DFT results

C3Si2 in R3m by DFT-PBE -> volume 9.8 Å^3/atom
Cs2SnBrI5 in I4mm by PBE+D3 -> volume 45.4 Å^3/atom
hafnium niobium silicide (Hf3NbSi8) in C222 by DFT-PBE -> volume 15.9 Å^3/atom
Ge4SiC3 in P3m1 by GFN1-xTB (tight binding) -> volume 15.5 Å^3/atom
HfOS in P-4m2 by PET-OMAD-S+D3(BJ) (machine-learned potential) (remark: doubtful: it relaxed to a cell whose proportions differ from the given one's by over 8%) -> volume 17.6 Å^3/atom
Sn3SiGe4 in P-43m by DFT (LDA) -> volume 26.3 Å^3/atom
potassium bismuth tin oxide (KBiSn2O6) in P4/mmm by CHGNet 0.3.0 (machine-learned potential) -> volume 13.8 Å^3/atom
ScZn2CrO5 in P63/mmc by PBE+U -> volume 12.0 Å^3/atom
ZrCrCSi in R3m by DFT-PBEsol -> volume 13.1 Å^3/atom
GeFe2O4 in Fd-3m, under 3 GPa pressure by DFT-r2SCAN -> volume 10.3 Å^3/atom [measured: GeFe2O4 (Fd-3m) at ambient pressure: volume = 10.63 Å³/atom (diffraction)]
ordered Ge0.75Si0.25 in P-4m2 by GFN1-xTB (tight binding) -> volume 23.7 Å^3/atom
ordered W0.5Mo0.5SSe in Pm by GFN1-xTB (tight binding) -> volume 18.0 Å^3/atom
ordered Ge0.5Sn0.5O2 in Cmmm by DFT-r2SCAN -> volume 10.7 Å^3/atom
CSi3 in R3m by DFT-r2SCAN -> volume 14.7 Å^3/atom
hafnium titanium tungsten silicide (HfTiWSi6) in P2 by DFT-r2SCAN -> volume 14.4 Å^3/atom
anatase (titania) by PET-OMAD-S+D3(BJ) (machine-learned potential) -> volume 11.1 Å^3/atom [measured: volume = 11.17 Å³/atom (diffraction)]
cobalt nickel silicide (Co2NiSi6) in I4/mmm by DFT (LDA) -> volume 12.3 Å^3/atom
AgTlTe in Pnma by DFT (LDA) -> volume 26.4 Å^3/atom [measured: volume = 27.44 Å³/atom (diffraction)]
CsCl-type ZrRh by DFT-PBEsol -> volume 17.2 Å^3/atom [measured: volume = 17.24 Å³/atom (diffraction)]
Zr-Cu-Hg compound ZrCuHg2 in F-43m, +3% (001) biaxial strain by DFT-r2SCAN -> volume 19.0 Å^3/atom [measured: unstrained ZrCuHg2 (F-43m): volume = 21.07 Å³/atom (diffraction)]
TaSSe in P6_3mc by PBE+D3(BJ) -> volume 20.2 Å^3/atom
ordered InGa0.5Al0.5O3 in Cm by MACE-MPA-0 (machine-learned potential) -> volume 12.0 Å^3/atom
Mg2B in P42/mnm by PET-MAD-S 1.6 (machine-learned potential) -> volume 17.9 Å^3/atom
Ga2NAs in P3m1, +1.2% (0001) biaxial strain by PET-MAD-S 1.6 (machine-learned potential) -> volume 17.0 Å^3/atom